Calculated properties

r²SCAN predicts that monoclinic OsRuSb4 (P2/m) (remark: without LO-TO splitting) has a highest optical phonon frequency at Γ of 236 1/cm. In experiments on unstrained CaSnO3 (Pm-3m), the volume is 10.97 Å³/atom (diffraction). PET-OMat-S+D3(BJ) (machine-learned potential) gives CaSnO3 (Cmcm) (-1% uniaxial strain along [100]) a cell volume per atom of 12 Å³/atom. HSE06+D3 gives BClBrI (P21/m) a calculated lowest direct bandgap of 4.698 eV. r²SCAN predicts that tetragonal Hf3Cu2 (I4/mmm) (external pressure of 4 GPa) has a lowest q = 0 optical phonon frequency ν_opt (minus sign if imaginary) of 87.50 1/cm. GGA-PBEsol gives Ta2NiAl3 (P63/mmc) (at 10 GPa) a basal-plane resistivity due to electron-phonon scattering at 300 K of 26.71 μΩ·cm, a c-axis resistivity due to electron-phonon scattering at 300 K of 7.043 μΩ·cm, an electron-phonon interaction constant lambda of 0.118 and an electronic mean free path ℓ at 300 K of 17.56 nm. MACE-MPA-0+D3(BJ) (machine-learned potential) predicts that monoclinic Mg2BrI3 (Pm) (under uniaxial strain of +3% in the [010] direction, other dimensions fixed) has a lowest q = 0 optical phonon frequency ν_opt (minus sign if imaginary) of 59.88 1/cm. HSE gives tetragonal SrGeP2 (I-42d) a heat of formation of -0.6 eV per atom. GGA-PBEsol gives monoclinic Au2AsPO8 (C2) a cell volume per atom of 15 Å³/atom. MACE-MPA-0 (machine-learned potential) gives orthorhombic Ti2NbCo6Ga3 (Immm) a cell volume per atom of 13 Å³/atom. HISS gives rhombohedral CdZn4SeTe4 (R3m) (+2.4% (10-10) biaxial strain, out-of-plane dimension fixed) a calculated lowest direct bandgap of 1.425 eV, an E_strain of 11.94 meV per atom and an avg. in-plane stress (+ = tension) of 2.653 GPa. HSE predicts that SnC (Imm2) has a N(E) within ~0.2 eV of EF of 0.097 states/eV per atom. HSE predicts that hexagonal MoPd5 (P-62m) has a heat of formation of -0.1 eV per atom.